hybrid DFT (HSE06) gives demartinite (K<sub>2</sub>SiF<sub>6</sub>) (P6<sub>3</sub>mc) a volume per atom of 14.5 Å^3/atom. Experiment gives K2SiF6 (P63mc) a volume of 14.16 Å³/atom (diffraction). DFT (r2SCAN) gives Be1 Co1 Ta4 (P4/mcc) a volume per atom of 15.1 Å^3/atom.